First-principles data

We ran PET-OMat-S (machine-learned potential) on the (10-10) surface of FeCo8Ni3 (space group P-31m) (11.1 Å film) and found that its surface energy is 2.51 J/m2.

When cubic copper chromium aluminum selenide CuCr$_{4}$AlSe$_{8}$ (space group F$\bar{4}$3m, #216) is calculated with mBJ, the maximum spin magnetic moment on a single atom is 2.866 μB.

We ran HSE06 on the orthorhombic HfSiC$_{2}$ (010) surface (space group Pmc2$_{1}$, #26) (film 6.2 angstroms in thickness) and found that its calculated minimum direct band gap is 1.368 eV.

We ran HSE06+D3(BJ) on monoclinic tantalum telluride TaTe$_{3}$ (space group P2$_{1}$/m, #11) and found that its calculated band gap E$_{g}$ is 0.00 eV.

We ran ADP (force field) on the tetragonal Ta-Cu compound TaCu$_{5}$ (101) surface (space group P4/mmm, #123) (film 7.8 angstroms in thickness) and found that its surface energy is 1.86 J/m2.

As measured, undoped GeO2 (rutile, P42/mnm) has a band gap of 4.68 eV (10 K, optical absorption). When W$_{Ge}$ in rutile GeO$_{2}$ (1-in-16 replacement) is calculated with HLE16, the calculated widest band gap in the vicinity of the Fermi level is 0.935 eV and the calculated HOMO-LUMO gap is 0.000 eV.

When the monoclinic ordered Pt$_{2}$Ge$_{0.2}$Si$_{0.8}$ (100) surface (space group C2/m, #12) (film 10.2 angstroms in thickness) is calculated with HSE06, the D(E) averaged from about 0.2 eV below to about 0.2 eV above E$_{F}$ is 0.260 states/eV per atom.

We ran r2SCAN on trigonal platinum silicide Pt$_{2}$Si (space group P31m, #157) and found that its D(E) averaged from about 0.4 eV below to about 0.4 eV above E$_{F}$ is 0.198 states/eV per atom.

When tetragonal Ta-Ru-Rh-Ga compound TaRuRhGa (space group I$\bar{4}$m2, #119) is calculated with PBEsol, the D(E) averaged from about 0.4 eV below to about 0.4 eV above E$_{F}$ is 0.326 states/eV per atom.

We ran PBEsol on orthorhombic Sc-Nb-Pt-Sn compound ScNbPt$_{2}$Sn$_{2}$ (space group Pmn2$_{1}$, #31) (remark: without LO-TO splitting) and found that its highest Γ-point phonon frequency is 260 cm⁻¹.

We ran r2SCAN on the monoclinic tin germanide SnGe$_{5}$ (010) surface (space group P2$_{1}$/m, #11) (H-terminated 4.1 Å slab) and found that its z$_{max}$ − z$_{min}$ of the non-H nuclei in the slab is 2.260 Å and its minimum interatomic distance excluding H atoms is 2.422 Å.

We ran PET-OMat-S (machine-learned potential) on tetragonal Hf$_{2}$Ti$_{3}$CN$_{4}$ (space group I4mm, #107) (remark: without LO-TO splitting) and found that its highest Γ-point phonon frequency is 654 cm⁻¹.

We ran vdW-DF-cx on Pd$_{Ir}$ in tetragonal Ca-Nb-Ir compound CaNb$_{2}$Ir$_{2}$ (space group I4/mmm, #139) (1-in-10 replacement) and found that its D(E) averaged from about 0.4 eV below to about 0.4 eV above E$_{F}$ is 0.579 states/eV per atom.

We ran HSE06 on the (11-20) surface of In2Al2NP3 (space group P3m1) (5.8 Å film) and found that its conduction band minimum below the vacuum level is 4.00 eV.

We ran r2SCAN+D3(BJ) on a neutral O interstitial in Cu9Al2Ge (space group P4/mmm) (48-atom cell, from the pure elements) and found that its ΔE$_{f}$ is -0.85 eV.

We ran PBEsol on hexagonal calcium copper silicide CaCu$_{2}$Si (space group P6$_{3}$/mmc, #194) and found that its formation enthalpy is -0.34 eV atom⁻¹.